PET-OMAD-S (machine-learned potential) predicts that RbLaS2 (R-3m, no. 166) has a single-crystal elastic constant C44 of 20.52 GPa, a ν_H of 0.267, a longitudinal sound velocity v_l (polycrystalline) of 3.752 km s⁻¹, a v_t (polycrystal) of 2.114 km s⁻¹ and a Debye temperature Θ_D from the average sound velocity of 226.1 K.

HISS gives HfRhAgSn (F-43m, no. 216) a mean atomic volume of 17.7 Å³/atom.

rev-vdW-DF2 predicts that PdBi (Pmma) has a DOS within ~0.2 eV of E_F of 0.559 states/eV per atom.

hybrid DFT (HSE06) gives MgPb4Se5 (R-3m, no. 166) a lattice parameter along the a axis of 4.253 Å, a c-axis lattice parameter of 52.65 Å, a mass density of 7.540 g/cm3 and an average nearest-neighbor distance of 2.993 Å.

G0W0+BSE gives C6H2B2Cl2Se4 (P-1, no. 2) (2 GPa) a binding energy of the first direct exciton of 0.779 eV, a spectral position of the lowest-energy bright exciton of 3.849 eV and a n(589 nm) with excitonic effects of 2.086.

DFT (r2SCAN) gives CeLi2In (Fm-3m, no. 225) a mean atomic volume of 21.5 Å³/atom.

HISS predicts that B2 CoGa (Pm-3m) has a calculated VBM–CBM gap of 0.00 eV.

MACE-MPA-0 (machine-learned potential) predicts that Lu2RhCuGe4 (Amm2, no. 38) has a mean atomic volume of 18.4 Å³/atom.

r2SCAN+SOC gives TaTiWMo5 (I4mm, no. 107) a calculated VBM–CBM gap of 0.00 eV.

DFT (r2SCAN) gives ScTiMn2Cu8Ga4 (I4/mmm, no. 139) a calculated VBM–CBM gap of 0.00 eV.

rVV10 gives SiF4 (I-43m) a G_VRH of 4.97 GPa, an aggregate Young's modulus Y (VRH) of 13.13 GPa, a single-crystal elastic constant C11 of 13.74 GPa, a single-crystal elastic constant C12 of 11.43 GPa and a single-crystal elastic constant C44 of 11.62 GPa.

DFT (PBEsol) predicts that Cu2HgSnS4 (I-42m, no. 121) ((001) biaxial strain, ε = -1%) has a ΔE vs. the undeformed cell of 1.014 meV atom⁻¹ and a direction-averaged in-plane stress σ_ip (positive for tension) of -0.744 GPa.

SevenNet-l3i5 (machine-learned potential) gives Cs2PbZn2S4 (C2/m) a ΔH_f of -0.91 eV per atom.

hybrid DFT (HSE06) gives La2Co2PbGe3Si2 (Iba2, no. 45) (remark: doubtful: it includes the strain energy of another functional's geometry) a ΔH_f of -0.42 eV per atom.

DFT (r2SCAN) predicts that Mg2Co2Ga3 (C2/m) (-2% biaxial strain in the (001) plane) has a longest Ga bond length in the first coordination shell of 3.091 Å and a strain perpendicular to the (001) plane of 1.865 %.

MACE-MPA-0 (machine-learned potential) gives MnPd6In (Cmmm) a v_t (polycrystal) of 2.147 km s⁻¹ and a Debye temperature Θ_D from the average sound velocity of 285.2 K.

SOGGA11-X predicts that Cs2KIrO6 (Fm-3m, no. 225) has a mean atomic volume of 18.2 Å³/atom.

hybrid DFT (HSE06) predicts that La2Ag2ZnCd (P-3m1) has a DOS within ~0.4 eV of E_F of 0.601 states/eV per atom.

DFT (PBEsol) predicts that VCr2 (P21/m, no. 11) (same cell size and shape as VMo2) has a reflectance at 589 nm of 64.25 %, a n at 589 nm of 4.461, an Im(ñ) at 589 nm of 4.482, a n at 193 nm of 0.678 and an Im(ñ) at 193 nm of 2.432.

DFT (PBEsol) predicts that Nb2Co (P-3m1, no. 164) ((0001) biaxial strain, ε = -3%) has a lattice parameter along the a axis of 4.266 Å, a c-axis lattice parameter of 5.567 Å, a mass density of 9.263 g/cm3, an average nearest-neighbor distance of 2.627 Å, a shortest Nb–neighbor distance in the first coordination shell of 2.621 Å and a longest Nb bond length in the first coordination shell of 3.151 Å.

OFR2 gives CaCu4In (F-43m, no. 216) ((110) biaxial strain, ε = +3%) a calculated VBM–CBM gap of 0.00 eV.

r2SCAN+rVV10 predicts that C7H8O2Te (P-1, no. 2) (+1.5% [010] uniaxial strain) has a mean atomic volume of 10.5 Å³/atom.

Experiment gives unstrained NbCo2 (Fd-3m) a volume of 12.95 Å³/atom (diffraction). hybrid DFT (HSE06) predicts that NbCo2 (P63/mmc, no. 194) ((10-10) biaxial strain, ε = -4.5%) (remark: doubtful: the cell isn't fully relaxed) has a mean atomic volume of 13.2 Å³/atom.

hybrid DFT (HSE06) gives TaNb6 (I4/mmm, no. 139) ((001) biaxial strain, ε = +2.4%) a direction-averaged in-plane stress σ_ip (positive for tension) of 4.681 GPa.

OFR2 gives FeCo4Sn5 (P4/mmm) a magnetic moment of 0.43 μ_B/atom.

DD-r2SCANH predicts that ZnSiCl6 (R-3, no. 148) (same cell size and shape as CdSiCl6) has a calculated VBM–CBM gap of 4.22 eV.

MACE-MPA-0+D3(BJ) (machine-learned potential) gives Sc2Si4O11 (P-1) a G_VRH of 33.03 GPa, an aggregate Young's modulus Y (VRH) of 86.56 GPa and a ν_H of 0.310.

hybrid DFT (HSE06) predicts that UNi4Zn (F-43m, no. 216) ((001) biaxial strain, ε = +1.6%) has a DOS within ~0.2 eV of E_F of 0.618 states/eV per atom.

MACE-MPA-0 (machine-learned potential) gives Co2AlIn (P-3m1, no. 164) a K_0 of 150 GPa.

DFT (r2SCAN) predicts that Ba5ZnCd5 (Amm2, no. 38) ((001) biaxial strain, ε = +2%) has a mean atomic volume of 36.3 Å³/atom.

DFT (r2SCAN) predicts that Co3Al4 (I4/mmm, no. 139) has a single-crystal elastic constant C13 of 113.7 GPa, a single-crystal elastic constant C33 of 220.4 GPa, a single-crystal elastic constant C44 of 149.7 GPa, a maximum site-projected spin moment of 1.549 Bohr magnetons, a ν_H of 0.234 and a longitudinal sound velocity v_l (polycrystalline) of 7.144 km s⁻¹.

As measured, HfO2 (P21/c) has a shear modulus of 109.2 GPa (powder, sonic resonance at room temperature) and a Young's modulus of 283.6 GPa (powder, sonic resonance at room temperature). DFT (PBEsol) predicts that rutile HfO2 (P42/mnm) has a G_VRH of 106.7 GPa, an aggregate Young's modulus Y (VRH) of 277.0 GPa, a single-crystal elastic constant C11 of 284.1 GPa, a single-crystal elastic constant C12 of 201.8 GPa and a single-crystal elastic constant C13 of 157.6 GPa.